Simulation summary

Crystal  Symmetry  Case  Functional  Remark  Result  measured
monoclinic Pb2Cd2S3Te  Cm, #8  -  HSEsol+SOC  -  calculated E_g (direct) 1.154 eV; orientationally averaged effective hole mass (harmonic average) 0.512 m0  -
Au2In3  -  slab model of the (0001) surface, ca. 13 Å thick  GAM  -  E_vac − E_F 3.60 eV  -
monoclinic Hg3Zn5S8  Pm, #6  neutral sulfur vacancy defect (site 2 of 8), supercell size: 32 atoms  PBEsol  -  calculated largest eigenvalue gap in the neighborhood of the Fermi level 1.115 eV; calculated highest occupied to lowest unoccupied eigenvalue gap 1.115 eV  -
tetragonal Ca2Zn7Al  P-4m2, #115  substitutional scandium on the calcium site, substitution level 1/8  HSE06  -  N(E) within ~0.4 eV of E_F 0.369 states/eV per atom  -
monoclinic Ta2WMo8  C2/m, #12  (100)-oriented surface, 15.5-Å-thick slab  r²SCAN+SOC  -  E_vac − E_F 4.04 eV  -
CrNi5  P-62m  -  HSE06  doubtful: it includes the strain energy of another functional's geometry  enthalpy of formation 0.13 eV atom⁻¹  -
rhombohedral ScCuOS  R-3m, #166  (11-20)-oriented surface, 3.6-Å-thick slab  r2SCAN  -  valence band maximum below the vacuum level 5.00 eV  -
tetragonal WCoNi2  I4/mmm, #139  (100)-oriented surface, 3.5-Å-thick slab  EAM (force field)  -  surface energy σ 2.21 J/m2  -
Ta2WMo6  -  slab model of the (100) surface, slab thickness of about 12 Å, indexed in the ordered cell, Mo atoms nearest the surface replaced with Ti  PBEsol  -  N(E) within ~0.2 eV of E_F 0.748 states/eV per atom  -
trigonal CoAuCuSn3  P-3m1, #164  substitutional iron on the copper site, substitution level 1/6  LDA  doubtful  spin polarisation in the vicinity of the Fermi level -6.48 %; net μ_spin per cell 2.045 μB  -
monoclinic arsenic triselenide  C2/m, #12  -  r²SCAN+rVV10  -  a-axis lattice constant 13.69 Å; cell parameter along the b axis 3.735 Å; c-axis lattice parameter 9.491 Å  a = 13.37, b = 3.73, c = 9.31 Å (powder, diffraction, on the paper's own axes)
tetragonal GdCoSi3  I4mm, #107  substitutional nickel on the silicon site (5-fold site), substitution level 1/15  r2SCAN  -  N(E) within ~0.4 eV of E_F 0.328 states/eV per atom; spin polarisation in the vicinity of the Fermi level -1.59 %; net μ_spin per cell 34.91 μB; largest on-site spin moment 7.060 μB  -
monoclinic BSF  P21/m, #11  neutral boron vacancy defect, supercell size: 24 atoms  r²SCAN+D3(BJ)  -  net μ_spin per cell 1 μB; largest on-site spin moment 0.211 μB  -
orthorhombic magnesium cyanamide  Pnma, #62  (010)-oriented surface, 8.1-Å-thick slab  LDA  -  electron affinity 2.16 eV  -
hexagonal Ca2MgRh3  P63/mmc, #194  (10-10)-oriented surface, 14.2-Å-thick slab  PBEsol  -  N(E) within ~0.2 eV of E_F 0.950 states/eV per atom  -
hexagonal Mg2RuIn  P63/mmc, #194  (0001)-oriented surface, 16.7-Å-thick slab  HSE06  -  N(E) within ~0.2 eV of E_F 0.451 states/eV per atom  -